Li<sub>8</sub>InGa<sub>7</sub>Te<sub>16</sub> in P2
functional: Meep, on r²SCAN+rVV10 with the gap of HSE06
ER of the wire-grid polarizer (WGP) at 248 nm: 62.0 dB
TM transmittance of the wire-grid polarizer at 248 nm: 41 %

HfNi<sub>2</sub>Zn in Fm-3m
functional: DFT-r2SCAN
magnetic moment per atom: 0.0 μ_B/atom

YScNi<sub>2</sub>Sb<sub>2</sub> in P-4m2
functional: DFT-r2SCAN
D<sub>calc</sub>: 6.86 g/cm3
ΔE vs. competing phases: 18 meV atom⁻¹
E<sub>coh</sub> per atom: 4.71 eV per atom

Cs<sub>2</sub>Sc(HPO<sub>3</sub>)<sub>2</sub>Cl in P-3m1
functional: DFT-r2SCAN
D<sub>calc</sub>: 3.25 g/cm3
ΔE vs. competing phases: 10 meV atom⁻¹
E<sub>coh</sub> per atom: 4.83 eV per atom

Sn<sub>2</sub>Te<sub>3</sub> in R-3m
functional: r²SCAN+rVV10
magnetic moment per atom: 0.0 μ_B/atom

Ti2PoO6 in P-1
functional: r²SCANh
volume per atom: 12 Å3/atom

wurtzite GaSb in P6<sub>3</sub>mc
functional: DFT-HSE06
computed lowest direct bandgap: 0.70 eV
D<sub>calc</sub>: 5.50 g/cm3
ΔE vs. competing phases: 12 meV atom⁻¹
observed: GaSb (F-43m): density = 5.6137 g/cm³ (single crystal, 298 K); GaSb (P63mc): band gap = 0.84 eV (nanostructure, monochromated valence EELS onset)

WIrGe<sub>3</sub> in P-4c2
functional: r²SCAN+rVV10
D<sub>calc</sub>: 12.15 g/cm3
ΔE vs. competing phases: 163 meV atom⁻¹
E<sub>coh</sub> per atom: 5.64 eV per atom
electronic density of states at the Fermi level N(E<sub>F</sub>): 0.54 per eV per atom

Si<sub>2</sub>P<sub>2</sub>S in Imm2
functional: TASK
computed difference between the minimum direct gap and the fundamental gap with the TASK functional: 0.21 eV

Na3TaNb2O6 in P-6m2, temperature: 300
functional: DFT-r2SCAN
r2SCAN-BTE phonon thermal conductivity at 300 K, maximised over all directions: 40.53 W/(m·K)
mean κ<sub>lat</sub> at 300 K with no phonon–isotope scattering (r2SCAN phonon BTE): 28.36 W/(m·K)
four-phonon scattering rate of heat-carrying phonons normalized to their total rate at 300 K (Boltzmann equation, r2SCAN functional): 6.5 %
r2SCAN BTE mean free path Λ<sub>50</sub> at 50% thermal conductivity accumulation at 300 K: 47.1 nm
κ<sub>lat</sub> along the a axis at 300 K from the phonon Boltzmann equation in r2SCAN: 40.53 W/(m·K)
b-axis lattice thermal conductivity at 300 K from the Boltzmann transport equation with r2SCAN: 40.53 W/(m·K)

Ba<sub>2</sub>N in I4/mcm
functional: r²SCAN+rVV10
lowest plasma energy E<sub>p</sub> over electric-field directions: 1.64 eV
ratio of the two largest principal plasma energies (smaller/larger): 0.74
α<sub>sol</sub> (flat surface): 74 %
light transmittance τ<sub>v</sub> of a layer of thickness 10 nm under daylight illumination: 53 %
plasmonic quality factor −ε<sub>1</sub>/ε<sub>2</sub> at 1550 nm: 0.00
optical reflectivity at a wavelength of 1550 nm: 10 %

Ca3Y2Te3Se2 in R3m
functional: r²SCAN+rVV10
bandwidth of hyperbolic dispersion: 0.48 eV
chroma C*: 12
lightness L*: 46
a* (CIE 1976 L*a*b*): 11
b* component in CIE L*a*b* color space: -5
α<sub>sol</sub> (flat surface): 67 %

Ba<sub>3</sub>Sr<sub>3</sub>Ag<sub>4</sub>Te<sub>14</sub> in P-3
functional: DFT-HSE06
computed band gap E<sub>g</sub>: 1.0 eV

3C-SiC in F-43m
functional: DFT-HSE06
computed lowest direct bandgap: 5.72 eV
observed: smallest direct gap = 6.0 eV (cubic, 300 K)

HgPoS<sub>2</sub> in R-3m
functional: optB86b-vdW
computed band gap E<sub>g</sub>: 0.0 eV

Li<sub>4</sub>Bi<sub>3</sub> in P4/mmm
functional: r²SCAN, from the optical spectrum
ħω_p (Drude): 6.21 eV

BiAuTe2 in R3m
functional: DFT-PBEsol
formation energy from the elements: -0.1 eV per atom

V<sub>7</sub>CrFe<sub>8</sub>Sb<sub>8</sub> in F-43m
functional: DFT-r2SCAN
D<sub>calc</sub>: 7.42 g/cm3
ΔE vs. competing phases: 88 meV atom⁻¹
E<sub>coh</sub> per atom: 4.00 eV per atom
electronic density of states at the Fermi level N(E<sub>F</sub>): 0.55 per eV per atom

Zr<sub>2</sub>MoTc<sub>3</sub> in Cmcm
functional: DFT-r2SCAN
magnetic moment per atom: 0.0 μ_B/atom

YMg9 in R-3m
functional: DFT-r2SCAN
magnetic moment per atom: 0.0 μ_B/atom

TiTa<sub>3</sub>V<sub>2</sub>C in Fd-3m
functional: DFT-r2SCAN
formation energy from the elements: -0.3 eV per atom

Ta3WS8 in Imm2
functional: vdW-DF-cx
computed band gap E<sub>g</sub>: 0.0 eV

Cs<sub>2</sub>Ni<sub>2</sub>W<sub>3</sub>O<sub>12</sub> in P2<sub>1</sub>3, temperature: 200
functional: Boltzmann equation in r²SCAN+U
average frequency-normalised phonon broadening at 200 K from r2SCAN+U Boltzmann transport calculations: 3.80 %
wave-like tunneling fraction of the lattice thermal conductivity at 200 K from the Boltzmann transport equation with r2SCAN+U: 46.56 %

(1 0 0) MoO<sub>3</sub> surface in I23
functional: DFT-r2SCAN
ionization potential: 7.8 eV
observed: MoO3 (Pnma): ionisation energy = 9.5 eV